{"compound": "Na4SrSe2F2", "space_group": "P4/mmm", "method": "HSE06+D3(BJ)", "calculated lowest direct band-gap energy E_dir [eV]": 2.442}
{"compound": "altaite (PbTe)", "system": "at 0.5 GPa", "measured": "PbTe (rocksalt, Fm-3m) at ambient pressure: smallest direct gap 0.32 eV (300 K, direct)", "method": "LDA", "calculated lowest direct band-gap energy E_dir [eV]": 0.536}
{"compound": "SiN2O7", "space_group": "P63/m", "method": "MACE-MPA-0 (machine-learned potential)", "remark": "without LO-TO splitting", "maximum zone-center phonon frequency (no LO-TO splitting) [cm^-1]": 933}
{"compound": "WGe2SiO8", "space_group": "Cmm2", "method": "LDA", "N(E) within ~0.4 eV of EF [states/eV per atom]": 0.242, "shear modulus (VRH average) [GPa]": 139.9, "VRH Young's modulus [GPa]": 345.3}
{"compound": "CuAu-I-type PtMn", "measured": "volume 14.66 Å³/atom (diffraction)", "method": "LDA", "remark": "not the ground state; doubtful: it relaxed to a cell whose proportions differ from the given one's by over 8%", "cell volume per atom [Å3/atom]": 12.8}
{"compound": "In5GaP2Sb4", "space_group": "Cm", "system": "(001) in-plane biaxial strain of +1%", "method": "PBE", "energy difference ΔE with respect to the unstrained lattice [meV per atom]": 1.695, "⟨σ∥⟩ (tension positive) [GPa]": 0.858}
{"compound": "SnPtS4", "space_group": "C2/m", "system": "+1.5% uniaxial strain along [001]", "method": "PBE+D3(BJ)", "unit-cell edge length a [Å]": 12.92, "b-axis lattice constant [Å]": 3.596, "cell parameter along the c axis [Å]": 12.63, "density [g/cm^3]": 5.848, "mean nearest-neighbour distance [Å]": 2.455, "minimum first-shell distance around Sn [Å]": 2.566}
{"compound": "cubic Sc2O3", "space_group": "Ia-3", "system": "+1.12% shear strain between [001] and [110]", "method": "rigid-ion Morse (force field)", "energy difference ΔE with respect to the unstrained lattice [meV per atom]": 0.473, "σ_shear [GPa]": 1.122}
{"compound": "Bi2O2Se", "space_group": "I4/mmm", "system": "+1.5% uniaxial strain along [001]", "method": "HSE06@PBE", "calculated lowest direct band-gap energy E_dir [eV]": 2.270}
{"compound": "TiReS4", "system": "2D slab", "method": "PBEsol+SOC", "vacuum work function [eV]": 5.81}
{"compound": "Al7N2P3As2", "space_group": "Imm2", "system": "+1% uniaxial strain along [001]", "method": "PBEsol", "remark": "doubtful: the gap is so narrow that the bands may be inverted", "me* [m0]": 0.17}
{"compound": "SbNb2AsO10", "space_group": "Pm", "system": "+3.6% biaxial strain in the (001) plane", "method": "r2SCAN", "⟨σ∥⟩ (tension positive) [GPa]": 10.48}
{"compound": "ordered Zr0.5Ti0.5Si", "space_group": "Pmmm", "system": "at 9 GPa", "method": "PBE", "unit-cell edge length a [Å]": 3.742, "b-axis lattice constant [Å]": 3.843, "cell parameter along the c axis [Å]": 4.251, "density [g/cm^3]": 5.303, "mean nearest-neighbour distance [Å]": 2.682, "minimum first-shell distance around Si [Å]": 2.682}
{"compound": "Ta3Mo3N4", "space_group": "P4mm", "method": "vdW-DF", "N(E) within ~0.2 eV of EF [states/eV per atom]": 0.309}
{"compound": "PbSnHf2O6", "space_group": "P4/mmm", "system": "at 3 GPa", "method": "PBEsol", "ΔV/V [%]": -1.582}
{"compound": "NiI2", "space_group": "R-3m", "system": "at 3 GPa", "method": "rev-vdW-DF2", "cell volume per atom [Å3/atom]": 25.7}
{"compound": "Pd5PbGa", "space_group": "R3m", "method": "PBEsol", "cell volume per atom [Å3/atom]": 16.3}
{"compound": "IrRhAl6", "space_group": "P-6m2", "method": "vdW-DF-cx", "N(E) within ~0.2 eV of EF [states/eV per atom]": 0.272}
{"compound": "Li5PS4Cl2", "space_group": "Amm2", "system": "+0.75% strain applied along the [010] axis", "method": "HSE06", "calculated electronic band gap [eV]": 3.99}
{"compound": "MoVF6Cl2", "space_group": "Fm-3m", "method": "PET-OMat-S (machine-learned potential)", "remark": "not the ground state; without LO-TO splitting", "maximum zone-center phonon frequency (no LO-TO splitting) [cm^-1]": 480}
{"compound": "ordered Sn0.5Ge0.5Se0.5Te0.5", "space_group": "R3m", "system": "(0001) in-plane biaxial strain of -3%", "method": "PBEsol", "strain perpendicular to the (0001) plane [%]": 3.318}
{"compound": "BN", "space_group": "P-6m2", "measured": "BN (F-43m): volume 5.91 Å³/atom (diffraction)", "method": "rev-vdW-DF2", "cell volume per atom [Å3/atom]": 8.9}
{"compound": "Pt3NiAl4", "space_group": "R3", "method": "PBE", "unit-cell edge length a [Å]": 6.879, "cell parameter along the c axis [Å]": 8.407, "density [g/cm^3]": 10.87, "mean nearest-neighbour distance [Å]": 2.534}
{"compound": "Si3Ge2Sn", "space_group": "P3m1", "system": "(10-10) in-plane biaxial strain of -2.4%", "method": "PBE", "N(E) within ~0.2 eV of EF [states/eV per atom]": 0.099, "energy difference ΔE with respect to the unstrained lattice [meV per atom]": 12.46, "⟨σ∥⟩ (tension positive) [GPa]": -3.529}
{"compound": "ordered WSe0.25S1.75", "space_group": "R3m", "system": "(0001) in-plane biaxial strain of +1%", "method": "LDA", "energy difference ΔE with respect to the unstrained lattice [meV per atom]": 3.139, "⟨σ∥⟩ (tension positive) [GPa]": 2.917}
{"compound": "CoNi4Si10", "space_group": "Immm", "method": "PBE", "cell volume per atom [Å3/atom]": 13.2}
{"compound": "NaSn3", "space_group": "Pm-3m", "system": "-1.2% strain applied along the [001] axis", "method": "PBE", "remark": "doubtful", "avg. Fermi velocity vF [10⁵ m/s]": 7.100}
{"compound": "BaSc2ZrO6", "space_group": "P4/mmm", "method": "PET-OMat-S (machine-learned potential)", "remark": "without LO-TO splitting", "maximum zone-center phonon frequency (no LO-TO splitting) [cm^-1]": 806}
{"compound": "Ta7Ni6C8", "space_group": "P6/m", "method": "PBE", "calculated Eg sampled on the k-grid (possibly larger than the full-zone gap, set to 0 when less than 0.1 eV) [eV]": 0.00}
{"compound": "MgO", "space_group": "F-43m", "measured": "MgO (Fm-3m): bulk modulus 162.8 GPa (single crystal, adiabatic, ultrasonic)", "method": "PBEsol+U", "bulk elastic modulus [GPa]": 120}
{"compound": "PbFCl-type BiOBr", "measured": "BiOBr (layered BiOBr, P4/nmm): refractive index 2.2 (nanostructure, at 1550 nm, in the basal plane, spectral ellipsometry)", "method": "PBE+D3(BJ)", "lowest optical-branch frequency at the BZ center (negative for an imaginary mode) [cm^-1]": 64.24, "ε∞ (isotropic average)": 6.738, "static refractive index n(0) averaged over directions": 2.596, "double refraction (ne − no)": -0.382}
{"compound": "NbW3Si8", "space_group": "Immm", "method": "r2SCAN", "remark": "doubtful: the average over energy may be far from the value at the Fermi level itself, and can even change the other way", "N(E) within ~0.4 eV of EF [states/eV per atom]": 0.221}